Simulation summary

We ran DFT (PBEsol) on orthorhombic Ag1 Mo1 (Amm2) and found that its volume per atom is 16.1 Å^3/atom. We ran vdW-DF2 on chalcopyrite CdSnAs₂ (I4̄2d) and found that its volume per atom is 32.3 Å^3/atom. When TlInPbBr2I2 (Cm) is calculated with HSE06 hybrid DFT, the volume per atom is 40.6 Å^3/atom. We ran HSE06 hybrid DFT on tetragonal In1 Ir2 Pb1 (P4/mmm) and found that its volume per atom is 17.7 Å^3/atom. When trigonal Nb1 P2 Sb2 Ti3 (P3m1) (+1.5% uniaxial strain parallel to [0001]) is calculated with HSE06 hybrid DFT, the volume per atom is 17.9 Å^3/atom. We ran r2SCAN meta-GGA on hexagonal Ag5 Au1 (P6̄2m) and found that its volume per atom is 17.4 Å^3/atom. We ran LAK on tetragonal Ga1 Pt1 Sc1 Ti1 (P4mm) and found that its volume per atom is 17.2 Å^3/atom. When hexagonal As1 Li1 Sr1 (P6₃/mmc) is calculated with r2SCAN meta-GGA, the volume per atom is 23.7 Å^3/atom. Experimentally, As1 Li1 Sr1 (Pnma) has a volume of 23.13 Å³/atom (295 K, diffraction). When tetragonal Cu3 Mg1 Pd2 (P4/mmm) is calculated with PET-OMAD-S (machine-learned potential), the volume per atom is 13.5 Å^3/atom. We ran LAK on Sr2LaFeO6 (Fm-3m) (remark: not the ground state) and found that its volume per atom is 14.5 Å^3/atom. We ran DFT (PBEsol) on tetragonal Cu1 Rh2 Zr3 (P4/mmm) and found that its volume per atom is 17.1 Å^3/atom. When monoclinic Mg1 Se7 Y4 (Cm) is calculated with DFT-LDA, the volume per atom is 23.7 Å^3/atom. When trigonal Ba1 F6 Nb1 Ta1 (P312) is calculated with HSE06 hybrid DFT, the volume per atom is 15.0 Å^3/atom. When orthorhombic Al1 As2 Ga3 P2 (Amm2) is calculated with PET-OMat-S (machine-learned potential), the volume per atom is 22.2 Å^3/atom. When CoPt2Ni (C2/m) is calculated with r2SCAN meta-GGA, the volume per atom is 13.4 Å^3/atom. When wurtzite GaAs (P63mc) (+3% biaxial strain in the (11-20) plane) is calculated with DFT-LDA, the volume per atom is 23.0 Å^3/atom. Experiment gives unstrained GaAs (F-43m) a volume of 22.59 Å³/atom (diffraction). We ran PET-OMat-S+D3(BJ) (machine-learned potential) on tetragonal Cd1 K2 S4 Sn1 (I4̄) (at 0.5 gigapascals) and found that its volume per atom is 27.4 Å^3/atom. When rhombohedral Cd1 Mg1 Pd3 Si1 (R3m) is calculated with PET-OMat-S (machine-learned potential), the volume per atom is 16.5 Å^3/atom. We ran DFT (PBEsol) on monoclinic Hg2 S1 Te3 Zn2 (Pm) and found that its volume per atom is 28.7 Å^3/atom. When MgHgBeS3 (Imm2) is calculated with HSE06 hybrid DFT, the volume per atom is 20.5 Å^3/atom. When orthorhombic Cd1 S2 Se1 Zn2 (Imm2) is calculated with DFT (PBEsol), the volume per atom is 21.9 Å^3/atom. When rhombohedral Au3 Co1 (R3̄m) is calculated with DFT (PBEsol), the volume per atom is 15.6 Å^3/atom. When monoclinic Ge3 Si1 Y4 (Cm) is calculated with PET-OMat-S (machine-learned potential), the volume per atom is 22.6 Å^3/atom. When SrPtBi2 (Cmmm) is calculated with r2SCAN meta-GGA, the volume per atom is 29.9 Å^3/atom.